Calculated properties

tetragonal ordered Zr<sub>0.5</sub>Ti<sub>0.5</sub>CoCuIn (P-4m2, no. 115) was studied in PBEsol, where its volume equals 14.7 Å³ per atom. Within r2SCAN, orthorhombic ordered Hf<sub>0.5</sub>Zr<sub>0.25</sub>Ti<sub>0.25</sub>N (Pmmm, no. 47) is found to have a volume of 11.2 Å³ per atom. Within MACE-MPA-0 (machine-learned potential), SrLa2YRu (P4/mmm) is found to have a volume of 35.9 Å³ per atom. Within SevenNet-0 (machine-learned potential), PtPd2 (P-3m1) (+2% biaxial strain in the (0001) plane) is found to have a volume of 15.9 Å³ per atom. Within PET-OMat-S (machine-learned potential), tetragonal InSn<sub>2</sub>Au (I-4m2, no. 119) is found to have a volume of 24.8 Å³ per atom. orthorhombic TaHf<sub>3</sub>C<sub>4</sub> (Pmmm, no. 47) was studied in optB88-vdW, where its volume equals 12.2 Å³ per atom. Measurements on CuSbS2 (Pnma) find a volume of 20.69 Å³/atom (diffraction). chalcostibite CuSbS<sub>2</sub> (Pnma, no. 62) was studied in r2SCAN+D3(BJ), where its volume equals 20.4 Å³ per atom. InGaSe2 (P3m1) was studied in HSE06+D3, where its volume equals 27.4 Å³ per atom. When Sn2Au (Pbca) is measured, the volume is 23.88 Å³/atom (diffraction). Within HSE06, rhombohedral Sn<sub>2</sub>Au (R-3m, no. 166) (remark: doubtful) is found to have a volume of 25.2 Å³ per atom. In5P4Sb (Cm) (+2% uniaxial strain along [100]) was studied in PET-OMAD-S+D3(BJ) (machine-learned potential), where its volume equals 26.4 Å³ per atom. tetragonal Sn<sub>3</sub>PtBa (I4mm, no. 107) was studied in HSE06, where its volume equals 26.9 Å³ per atom. Mg2SnPbPAs3 (P1) was studied in PET-OMAD-S (machine-learned potential), where its volume equals 27.5 Å³ per atom.